Computed values

YSO (space group P1, No. 1)
functional: HSE06
remark: doubtful: it includes the strain energy of another functional's geometry
energy relative to the Cm ordering with 82% unlike pairs: -137.5 meV atom⁻¹

Ta3W3Mo2 (space group Immm, No. 71), uniaxial [001] strain of +2.4%, laterally clamped
functional: PBEsol
near-Fermi-level density of states (DOS, window half-width ≈ 0.2 eV): 0.490 states/eV per atom
E_strained − E_unstrained: 11.88 meV atom⁻¹
axial stress under uniaxial loading (tensile positive): 9.474 GPa

Fe2Mn7 (space group P-62m, No. 189)
functional: PBEsol
near-Fermi-level density of states (DOS, window half-width ≈ 0.2 eV): 1.343 states/eV per atom

ZnIrF6 (space group P-31c)
functional: r2SCAN
bulk modulus B: 48 GPa

Ni2AsI (space group R3m, No. 160), pressurized to 1.5 GPa
functional: r2SCAN+rVV10
atomic volume: 19.4 Å^3/atom

HfMoSi2C4 (space group P3m1)
functional: MACE-MPA-0 (machine-learned potential)
remark: doubtful: it relaxed to a cell whose proportions differ from the given one's by over 8%; without LO-TO splitting
highest phonon wavenumber at q = 0 (without LO–TO splitting): 729 cm-1

V3WSi2C6 (space group P3m1), P3m1 order with 17% unlike pairs
functional: r2SCAN
remark: doubtful: it includes the strain energy of another functional's geometry
energy relative to the P3m1 ordering with 0% unlike pairs: -11.57 meV atom⁻¹

LiZn5Ga4 (space group R-3m)
functional: HSE06
near-Fermi-level density of states (DOS, window half-width ≈ 0.2 eV): 0.245 states/eV per atom

Mo2InGaO8 (space group Imm2)
functional: MACE-MPA-0 (machine-learned potential)
atomic volume: 11.9 Å^3/atom

defect chalcopyrite CdAl2Se4 (space group I-4), -0.8% biaxial strain in the (001) plane
functional: LDA
calculated band gap: 1.88 eV
experiment: unstrained CdAl2Se4 (I-4): band gap = 3.08 eV (13 K, optical energy gap)

NbSn2S5Se (space group P3m1, No. 156), -1.5% [11-20] uniaxial strain
functional: rev-vdW-DF2
atomic volume: 21.9 Å^3/atom

MgCl2, isolated sheet, both in-plane lattice constants changed by +1%
functional: TASK
remark: doubtful: the result may have an error that comes from the set-up or the analysis
calculated minimum direct band gap: 8.909 eV

C6H5ClN2O2 (space group Pc), at 2 GPa
functional: revPBE0
calculated minimum direct band gap: 3.054 eV

AgCu2PSe4 (space group I-42m, No. 121)
functional: PET-MAD-S 1.6+D3(BJ) (machine-learned potential)
ΔEf: -0.18 eV/atom

Sr2RuCuZn6 (space group C2/m, No. 12), +3% equibiaxial strain in (001)
functional: PBEsol
calculated band gap: 0.00 eV

Ag2CdSnTe4 (space group I-42m, No. 121), uniaxial [001] strain of +2%, laterally clamped
functional: PBEsol
E_strained − E_unstrained: 2.075 meV atom⁻¹
axial stress under uniaxial loading (tensile positive): 1.065 GPa

TiW2CrN4 (space group P3m1, No. 156), P3m1-ordered, unlike-pair fraction 14%
functional: PBEsol
atomic volume: 9.4 Å^3/atom

ZrTaTi2Si4 (space group Pmmm, No. 47)
functional: PBEsol
atomic volume: 15.3 Å^3/atom

stibnite (Sb2S3), -1.5% equibiaxial strain in (100)
functional: MACE-MPA-0+D3(BJ) (machine-learned potential)
E_strained − E_unstrained: 2.829 meV atom⁻¹
average in-plane stress (tensile positive): -1.303 GPa

dimorphite (As4S3), pressurized to 0.5 GPa
functional: HSE06+D3
a-axis lattice constant: 9.171 angstrom
unit-cell parameter b: 7.892 angstrom
cell length c: 10.38 angstrom
crystallographic density Dx: 3.502 g/cm^3
⟨dNN⟩: 2.213 angstrom
distance from sulfur to the closest atom in its first coordination shell: 2.209 angstrom
experiment: As4S3 (Pnma): a = 11.21, b = 9.9, c = 6.58 Å (diffraction, on the paper's own axes); As4S3 (dimorphite, Pnma) at ambient pressure: density = 3.58 g/cm³ (measured density)

Fe4ZnGa3 (space group R-3m)
functional: PBEsol
ΔEf: -0.06 eV/atom

VCoFe (space group P4/nmm, No. 129)
functional: MACE-MPA-0 (machine-learned potential)
ΔEf: -0.06 eV/atom

FeIr3 (space group Pm-3m, No. 221), +2.25% equibiaxial strain in (111)
functional: PBEsol
near-Fermi-level density of states (DOS, window half-width ≈ 0.4 eV): 1.132 states/eV per atom
maximum spin magnetic moment on a single atom: 2.483 μB
E_strained − E_unstrained: 27.37 meV atom⁻¹
average in-plane stress (tensile positive): 13.83 GPa

RbZnCrF6 (space group P312, No. 149)
functional: PBEsol+SOC
maximum spin magnetic moment on a single atom: 2.800 μB
largest magnitude of the atomic orbital moment μL: 0.037 μB

CsIF2 (space group P63/mmc, No. 194)
functional: BEEF-vdW
effective mass of electrons: 0.93 m₀

ordered Sr0.5Ca0.5CuAs (space group P-3m1, No. 164), +1.5% [0001] uniaxial strain
functional: HSE06
calculated band gap: 0.43 eV

FeMn3Ni3 (space group R3m, No. 160), +1.6% [0001] uniaxial strain
functional: MEAM (force field)
atomic volume: 11.8 Å^3/atom

MnWCo3 (space group Cc, No. 9), lattice fixed to that of TaWCo3
functional: HSE06
net magnetic moment μ: 1.61 μB per atom

P4SeO7 (space group P-1, No. 2)
functional: rev-vdW-DF2
ΔEf: -1.64 eV/atom

BaTiO3 (space group P3m1)
functional: SevenNet-l3i5 (machine-learned potential)
atomic volume: 14.2 Å^3/atom
experiment: BaTiO3 (R3m): volume = 12.83 Å³/atom (diffraction)

Sr4HgPb2 (space group R-3m, No. 166)
functional: TASK
calculated minimum direct band gap: 1.131 eV

NaCrF6 (space group Fm-3m, No. 225)
functional: PET-OMat-S (machine-learned potential)
atomic volume: 17.5 Å^3/atom